Y2AlSnSi2 in #12, (010) facet, d_slab = 4.2 Å; revPBE; density of states within about 0.2 eV of the Fermi energy: 0.481 states/eV per atom
WNbSe2Te2 in P3m1, Bi substituting for Nb, 1 in 4; r2SCAN+rVV10 (remark: doubtful: it includes the strain energy of another functional's geometry); ΔE_sub: 3.54 eV
ZrTe2 in #164; LDA; computed Eg: 0.00 eV
Hg2SSe in #156, (11-20) facet, d_slab = 4.3 Å; HSEsol; computed Eg: 2.29 eV
HfZrSiGeO8 in #119; MACE-MPA-0 (machine-learned potential); bulk modulus K: 198 GPa
lautite (CuAsS) in Pnma; r²SCAN; formation energy: -0.25 eV per atom; vs experiment: formation enthalpy -64.11 kJ/mol (298 K, EMF with Cu+ solid electrolyte)
In2O3 in #15; r²SCAN; computed smallest direct gap: 1.719 eV; vs experiment: In2O3 (cubic, Ia-3): band gap 2.8 eV
CoNiSi4 in C2/m, (100) surface, 12.4 Å film; GGA-PBE; surface energy: 1.30 J/m^2